Computed values

## monoclinic Mg4Ag5PdSn2 (space group Cm, #8)
PET-MAD-S 1.6 (machine-learned potential) results
V/N: 18.3 Å^3/atom

## tetragonal HgCd2S2Se (space group I-4m2, #119)
PET-OMAD-S (machine-learned potential) results
E_form: -0.46 eV atom⁻¹

## scheelite-type BaWO4 (space group I41/a)
rMS-RPBEl results
V/N: 17.8 Å^3/atom

## cubic TiMo3CN3 (space group Pm-3m, #221), on the lattice of TiNb3CN3
r²SCAN results
DOS near E_F (about ±0.2 eV): 0.628 states/eV per atom

## hexagonal HgTe (space group P63/mmc, #194)
MS0 results
V/N: 27.5 Å^3/atom
observed: HgTe (F-43m): volume = 33.85 Å³/atom (diffraction)

## trigonal Cd5ZnTe6 (space group P3m1, #156)
GGA-PBEsol results
remark: without LO-TO splitting
top zone-centre optical mode: 183 cm-1

## tetragonal MgScNO (space group P4/mmm, #123)
SCAN results
V/N: 10.5 Å^3/atom

## monoclinic SrKTlO2 (space group C2/m, #12)
HLE16 results
remark: doubtful
electron effective mass: 1.02 m₀

## tetragonal IrNiPb4 (space group P4/mmm, #123)
r²SCAN results
DOS near E_F (about ±0.2 eV): 0.435 states/eV per atom

## trigonal AgCu3Ga2 (space group P3m1, #156), on the lattice of AgCu3Al2
r2SCAN-L results
DOS near E_F (about ±0.2 eV): 0.297 states/eV per atom

## tetragonal TaRhPt2 (space group P4/mmm, #123)
GGA-PBEsol results
θ_D^el: 373.1 K

## RbK5P2 (space group P3m1), +1.5% biaxial strain in the (0001) plane
HSE results
lattice strain perpendicular to the (0001) planes: -0.495 %

## SrY2O4 (space group Fd-3m)
PET-MAD-S 1.6+D3(BJ) (machine-learned potential) results
v_L (polycrystal): 5.983 km/s
transverse elastic wave velocity in the polycrystal: 2.958 km/s
θ_D^el: 387.3 K
observed: SrY2O4 (Pnma): longitudinal speed of sound = 6.175 km/s (polycrystal, 99% dense, ultrasonic pulse-echo), transverse speed of sound = 3.479 km/s (polycrystal, 99% dense, ultrasonic pulse-echo), Debye temperature = 471 K (ceramic, from elastic constants, ultrasonic pulse-echo)

## I8BrCl3 (space group P1)
r2SCAN+D3(BJ) results
remark: doubtful: it relaxed to a cell whose proportions differ from the given one's by over 8%
V/N: 39.0 Å^3/atom

## tetragonal Li2GeMoN4 (space group I-4, #82), -1% biaxial strain in the (001) plane
PET-OMAD-S (machine-learned potential) results
minimum optical phonon frequency ω_min at the Γ point (imaginary modes negative): 238.5 cm-1

## Mo2WSe6 (space group Cm)
AK13 results
calculated energy gap: 1.30 eV